{"compound": "wolframite-type scandium tantalate", "system": "Cr incorporated on the Sc sublattice (Cr_{Sc}), 1 out of 4", "method": "DD-PBE0", "theoretical largest gap near EF [eV]": 4.774, "theoretical energy of the lowest unoccupied state relative to the highest occupied state [eV]": 4.774, "net spin magnetization integrated over the cell [μ_B]": 3, "maximum spin magnetic moment on a single atom [μ_B]": 2.620}
{"compound": "Mg6Ga5Al(0 0 1) slab", "space_group": "Immm", "system": "19.2 Å thick", "method": "r2SCAN+D3(BJ)+SOC", "remark": "doubtful", "DOS near EF (about ±0.2 eV) [states/eV per atom]": 0.360}
{"compound": "vacancy-ordered double perovskite rubidium hexabromopalladate(1 1 0) slab", "space_group": "Fm-3m", "system": "3.6 Å thick", "method": "hybrid DFT (HSE06)", "nearest-neighbor distance averaged over all atoms [Å]": 2.692, "height difference between the highest and lowest nuclei in the film [Å]": 3.530, "minimum nearest-neighbour distance [Å]": 2.477}
{"compound": "Hf3ZrTi2N6", "space_group": "P1", "system": "neutral Hf-site vacancy (V_{Hf}) (site 2 of 3), 36-atom simulation cell, with respect to the elemental phases", "method": "DFT (r2SCAN)", "formation energy E_f [eV]": 1.80}
{"compound": "LaTe2S", "space_group": "Cmcm", "method": "MS0", "DOS near EF (about ±0.2 eV) [states/eV per atom]": 0.160}
{"compound": "Ti6Bi2P", "system": "(10-10) film, about 12 Å thick (on the ordered crystal's own axes), with Ta for the outermost Ti", "method": "hybrid DFT (HSE06)", "workfunction [eV]": 4.04}
{"compound": "Cd2GeAs4", "space_group": "Pnma", "system": "Li incorporated on the Cd sublattice (Li_{Cd}), 1 out of 8", "method": "DFT (r2SCAN)", "unit-cell parameter a [Å]": 7.226, "b lattice parameter [Å]": 7.448, "unit-cell parameter c [Å]": 12.73, "avg. dopant–NN distance (4 neighbors) [Å]": 2.638, "change in cell volume per atom [%]": -1.343}
{"compound": "MgH2OCl2", "space_group": "Pnma", "system": "(001) surface, 16.9 Å film", "method": "DFT (r2SCAN)", "γ_surf [J/m2]": 1.02}
{"compound": "Hf3Zr2S6Se4", "space_group": "P3m1", "method": "r2SCAN+D3(BJ)", "unit-cell parameter a [Å]": 3.693, "unit-cell parameter c [Å]": 30.00}
{"compound": "Ta3W2Mo3", "space_group": "Immm", "system": "(100) surface, 4.8 Å film", "method": "BLYP", "remark": "doubtful: it includes the strain energy of another functional's geometry", "γ_surf [J/m2]": 3.02}
{"compound": "SrIn2SnO6(11-20) slab", "space_group": "R-3", "system": "5.5 Å thick", "method": "DFT-PBEsol", "theoretical band gap Eg [eV]": 1.98}
{"compound": "CoAl2", "space_group": "P4/mmm", "system": "neutral Co self-interstitial (Co_{i}), supercell of 24 atoms, under aluminum-rich conditions", "method": "hybrid DFT (HSE06)", "remark": "doubtful: it includes the strain energy of another functional's geometry", "formation energy E_f [eV]": 0.38}
{"compound": "CaAg2S2(11-20) slab", "space_group": "P-3m1", "system": "4.1 Å thick", "method": "hybrid DFT (HSE06)", "γ_surf [J/m2]": 0.52}
{"compound": "ZnTiO3 (zinc metatitanate)", "space_group": "Cmc21", "system": "(0 1 0) face, 13.7 Å thick", "method": "HISS", "theoretical band gap Eg [eV]": 4.76, "measured": "bulk ZnTiO3 (R-3): band gap 3.06 eV"}
{"compound": "Y3Rh2", "space_group": "R-3", "method": "DFT (r2SCAN)", "DOS near EF (about ±0.4 eV) [states/eV per atom]": 0.669}
{"compound": "WMoS2Se2", "space_group": "C2/m", "method": "HSE06+D3", "theoretical direct band gap [eV]": 2.029, "measured": "WMoS2Se2 (alloy, P63/mmc): optical gap 1.74 eV (nanostructure, UV-Vis absorbance)"}
{"compound": "Nb2Pt3", "space_group": "Immm", "method": "DFT-PBEsol", "average volume per atom [Å³ per atom]": 15.7}
{"compound": "ScRhPtSn", "space_group": "I-4m2", "method": "mBEEF", "theoretical band gap Eg [eV]": 0.00}
{"compound": "Rh3Pt12Cu", "space_group": "P4/mmm", "method": "DFT-PBEsol", "DOS near EF (about ±0.4 eV) [states/eV per atom]": 1.422, "Hill shear modulus [GPa]": 93.61, "Young's modulus (Voigt–Reuss–Hill average) [GPa]": 252.9, "elastic stiffness c11 [GPa]": 375.7, "elastic stiffness c12 [GPa]": 237.3, "elastic stiffness c13 [GPa]": 235.8}
{"compound": "Au6CuIn2(0 0 1) slab", "space_group": "P42/mnm", "system": "6.0 Å thick", "method": "optB88-vdW", "workfunction [eV]": 4.92}
{"compound": "TiSnS2Se2", "space_group": "P-3m1", "system": "neutral S antisite on the Sn site (S_{Sn}), 54-atom simulation cell, with respect to the elemental phases", "method": "DFT (LDA)", "remark": "doubtful: it includes the strain energy of another functional's geometry", "formation energy E_f [eV]": 1.46}
{"compound": "Cu3AsS4", "space_group": "P-43m", "method": "BEEF-vdW", "DOS near EF (about ±0.4 eV) [states/eV per atom]": 0.388}
{"compound": "La2IrGe3", "space_group": "P6/mmm", "method": "MVS", "DOS near EF (about ±0.4 eV) [states/eV per atom]": 0.392}
{"compound": "2H-cadmium iodide", "system": "sheet, N = 3 layers", "method": "DFT (LDA)", "conduction band minimum below the vacuum level [eV]": 4.01}